## ZrPt₂Se₆ in P3̄m1, same cell size and shape as TiPt₂Se₆
DFT-PBE results
electronic density of states near the Fermi level (within about 0.2 eV): 0.160 states/eV per atom

## CsNiFeAs₂ in I4̄m2
DFT-PBEsol results
electronic density of states near the Fermi level (within about 0.2 eV): 0.519 states/eV per atom

## rock salt ZrO in Fm3̄m
DFT-PBEsol results
remark: without LO-TO splitting
highest Γ-point phonon frequency: 400 cm-1

## ScGaAlN3 in P3m1
DFT-PBEsol results
isotropic shear modulus μ (Hill approximation): 58.38 GPa
Young's modulus E in the Hill approximation: 157.3 GPa
C11: 297.1 GPa
C12: 116.1 GPa
C13: 92.98 GPa

## TiVCu₂ in Pmm2
AM05+SOC results
computed energy gap: 0.00 eV

## Cd₅SeTe₄ in Imm2
DFT (r2SCAN) results
computed energy gap: 1.00 eV
observed: Cd5SeTe4 (alloy, F-43m): band gap 1.43 eV (photoluminescence)

## CoVP₂O₈ in P2₁/m
PBE+U results
E_form: -2.42 eV per atom

## cubic perovskite BaZrO₃
GW (G0W0@PBE) results
computed energy gap: 4.68 eV
observed: band gap 5.0 eV (perovskite, powder, optical spectroscopy)

## Ga-I, +1% strain applied along the [010] axis
DFT-PBEsol results
distance from Ga to its farthest first-shell neighbor: 2.791 Å
mean lateral strain ε_lat: -0.226 %

## YAl₃N₄ in C2/m
DFT-PBEsol results
D_calc: 3.964 g/cm³
mean nearest-neighbour distance: 1.919 Å
unit-cell parameter a: 11.12 Å
lattice parameter b: 3.368 Å
c lattice constant: 11.01 Å
conventional unit cell angle β: 113.5 °

## SnReSSe₃ in P3m1, -2% (0001) biaxial strain
PBE+D3(BJ) results
electronic density of states near the Fermi level (within about 0.2 eV): 0.632 states/eV per atom
ΔE vs. the undeformed cell: 7.441 meV atom⁻¹
average in-plane stress (σxx + σyy)/2 (tensile > 0): -2.730 GPa

## GaAs in P6₃/mmc
DFT (r2SCAN) results
electronic density of states near the Fermi level (within about 0.2 eV): 0.381 states/eV per atom
average electron speed at the Fermi level: 8.237 10⁵ m/s
energy relative to zinc blende: 456.7 meV atom⁻¹

## Hf₂SSe₃ in P3m1, biaxially strained by -1.5% in the (0001) plane, cell otherwise fixed
B3LYP results
computed Eg^dir: 2.298 eV
observed: unstrained Hf2SSe3 (alloy, P-3m1): band gap 1.35 eV (300 K, optical absorption edge)

## AuAg2Sn in Pmm2, +1.6% biaxial strain in the (010) plane, other dimensions held
DFT-PBEsol results
electronic density of states near the Fermi level (within about 0.2 eV): 0.296 states/eV per atom
ΔE vs. the undeformed cell: 6.014 meV atom⁻¹
average in-plane stress (σxx + σyy)/2 (tensile > 0): 3.059 GPa

## tetragonal HfO₂
vdW-DF-C09 results
relative energy vs. the Pca21 polymorph: 27.67 meV atom⁻¹

## NaSi in C2/c
DFT-PBE results
reciprocal of the direction-averaged inverse hole effective mass: 0.620 m_0

## body-centered cubic Nb
optB88-vdW results
bulk modulus K: 174 GPa
observed: bulk modulus 170.3 GPa (bcc)

## LiBO2 in I-42d, -0.5% uniaxial strain along [001]
DFT-PBEsol results
low-frequency dielectric constant: 7.8

## 2H-WSe₂, biaxially strained by +4.5% in the (0001) plane, cell otherwise fixed
GFN1-xTB (tight binding) results
computed energy gap: 0.97 eV
observed: unstrained WSe2 (2H, P63/mmc): band gap 1.2 eV (bulk, indirect)

## BiVO4 in Cmmm
MS2 results
remark: doubtful: it includes the strain energy of another functional's geometry
E_form: -1.76 eV per atom

## PbGeO3 in R32
HSE06@PBE results
computed energy gap: 2.03 eV
observed: PbGeO3 (phase not stated): optical gap 3.94 eV (powder, nanostructure, flower-like microstructures of nanorods 100-300 nm wide, optical absorption edge)

## ZnSnO₂ in P4mm
HSE06@PBE results
computed Eg^dir: 2.489 eV

## Ta₂CS in R3̄m, -1.2% (101̄0) biaxial strain
DFT-PBEsol results
computed energy gap: 0.00 eV

## monoclinic WO₃ in P2₁/c, -0.8% strain applied along the [100] axis
DFT-PBE results
computed energy gap: 1.15 eV
observed: unstrained WO3 (P21/c): band gap 2.6 eV